First-principles data

luzonite-type Ga3InAs4; GFN1-xTB (tight binding); volume per atom: 24 Å³ per atom
cubic LAO (#221), -3% strain applied along the [110] axis; PBE+D3; volume per atom: 11 Å³ per atom; vs expt.: unstrained LaAlO3 (Pm-3m): volume 11.11 Å³/atom (diffraction)
HfTaC2 (#6); DFT (r2SCAN); volume per atom: 12 Å³ per atom
ZrGe2SiO8 (#12); rigid-ion Morse (force field); volume per atom: 10 Å³ per atom
SrPb3 (Pm-3m); PET-OMAD-S (machine-learned potential); volume per atom: 30 Å³ per atom; vs expt.: SrPb3 (P4/mmm): volume 30.84 Å³/atom (diffraction)
Nb4As3P (P1), P1 order with 38% unlike pairs; SevenNet-0 (machine-learned potential); volume per atom: 18 Å³ per atom
CaLiSi (#129); DFT-PBEsol; volume per atom: 21 Å³ per atom
Th2Au (#140); MACE-MPA-0 (machine-learned potential); volume per atom: 28 Å³ per atom; vs expt.: volume 27.79 Å³/atom (diffraction)
NaNbSeS (#187); DFT (LDA); volume per atom: 18 Å³ per atom
HfSnS4 (C2/m); rev-vdW-DF2; volume per atom: 23 Å³ per atom
Cu3Pd3Sb2 (I-4m2); MACE-MPA-0 (machine-learned potential); volume per atom: 16 Å³ per atom
Co3NiSi8 (#221), +1.6% strain applied along the [001] axis; PET-MAD-S 1.6 (machine-learned potential); volume per atom: 13 Å³ per atom
Mg3BiPAs2 (#187); MACE-MPA-0 (machine-learned potential); volume per atom: 30 Å³ per atom
Zr2Mo2C3Si (#186), -3% strain applied along the [0001] axis; DFT-PBEsol; volume per atom: 12 Å³ per atom
Ca2AlTaO6 (#87), -2% strain applied along the [100] axis; SevenNet-l3i5 (machine-learned potential); volume per atom: 11 Å³ per atom
TaNb4P5 (#166); PET-OMAD-S (machine-learned potential); volume per atom: 16 Å³ per atom